1. ThMo2O8 in P4/nnc: r2SCAN mean atomic volume 18.2 A^3/atom [experimental value: ThMo2O8 (Pbca): volume 16.53 Å³/atom (diffraction)]
2. Mg6PdO8 in Fm-3m: r2SCAN mean atomic volume 9.9 A^3/atom
3. Mg₂In₄SeS₇ in Cm: r2SCAN mean atomic volume 22.7 A^3/atom
4. Cs₂Li₂SeS in C2/m: HSE06 mean atomic volume 30.7 A^3/atom
5. TaSi₃ in C222: r2SCAN mean atomic volume 14.5 A^3/atom
6. LaNiO2(O2) in P-1: r2SCAN+U mean atomic volume 12.6 A^3/atom
7. Bi₃SbS₆ in P2₁/m: r2SCAN+rVV10 mean atomic volume 25.3 A^3/atom
8. Ca₁₂Si₃O₁₆(OH)₄ in P4̄2c: PBEsol mean atomic volume 12.0 A^3/atom
9. Sc₆TiNb₅O₂₄ in P1̄: r2SCAN mean atomic volume 11.6 A^3/atom
10. double perovskite La₂NiTiO₆: r2SCAN mean atomic volume 12.1 A^3/atom
11. YGeTe3 in P21/c: r2SCAN mean atomic volume 31.8 A^3/atom
12. Ni2TiRe2TeO14 in P3: r2SCAN+U+rVV10 mean atomic volume 12.9 A^3/atom
13. V₄₈Ga₁₅BC₁₆ in Fmm2: r2SCAN mean atomic volume 11.9 A^3/atom
14. Li₂BaBi₄O₁₂ in R3̄: r2SCAN+rVV10 mean atomic volume 14.7 A^3/atom
15. SrBiO3 in P21/c: r2SCAN mean atomic volume 15.5 A^3/atom [experimental value: volume 15.38 Å³/atom (diffraction)]
16. Zr₄AgSe₂ in I4/mmm: r2SCAN mean atomic volume 21.8 A^3/atom